Calculated properties

- ordered W<sub>0.25</sub>Mo<sub>0.75</sub>C [Imm2], +4.5% shear deformation between [001] and [010]: DFT-PBEsol DOS within ~0.2 eV of E<sub>F</sub> 0.200 states/eV per atom, elastic strain energy 18.32 meV per atom, shear stress component 12.73 GPa
- CdSnO2 [P4mm], on the lattice of MgSnO2: vdW-DF computed minimum vertical band gap 1.154 eV
- SrNi<sub>2</sub>Ag<sub>3</sub> [P6/mmm], (0001) in-plane biaxial strain of +0.5%: DFT-r2SCAN (remark: doubtful) DOS within ~0.2 eV of E<sub>F</sub> 0.506 states/eV per atom
- Li<sub>2</sub>TaAsO<sub>6</sub> [R-3]: DFT-PBE c<sub>33</sub> 294.0 GPa, c<sub>44</sub> 133.6 GPa
- KZnLaH<sub>6</sub> [P3m1], +1.5% shear deformation between [0001] and [1-100]: PBEsol+D3(BJ) computed minimum vertical band gap 1.506 eV
- ZrTi<sub>2</sub>O<sub>6</sub> [C2]: DFT-PBEsol shortest Zr–neighbor distance in the first coordination shell 1.955 Å, longest Zr–neighbour distance in the first coordination sphere 1.956 Å
- ZrGeO<sub>4</sub> (zirconium orthogermanate) [I-4m2]: DFT (LDA) formation energy -2.84 eV/atom
- NaH (sodium hydride) [Fm-3m]: CHGNet 0.3.0 (machine-learned potential) volume per atom 14.0 A^3/atom; vs experiment: volume = 14.53 Å³/atom (diffraction)
- AlB<sub>2</sub>N<sub>3</sub> [Cmc2<sub>1</sub>]: TPSS computed minimum vertical band gap 4.699 eV
- 18R-zinc monosulfide: DFT-PBEsol volume per atom 19.2 A^3/atom; vs experiment: ZnS (4-layer polytype, P63mc): volume = 19.81 Å³/atom (diffraction)
- rhombohedral tetraaluminium tricarbide, (0001) in-plane biaxial strain of +4.5%: DFT-PBE volume per atom 12.6 A^3/atom; vs experiment: unstrained Al4C3 (R-3m): volume = 11.42 Å³/atom (diffraction)
- InGaAs2 [Pmm2]: DFT-PBE computed energy band gap 0.00 eV; vs experiment: Ga0.5In0.5As (alloy, F-43m): band gap = 0.81 eV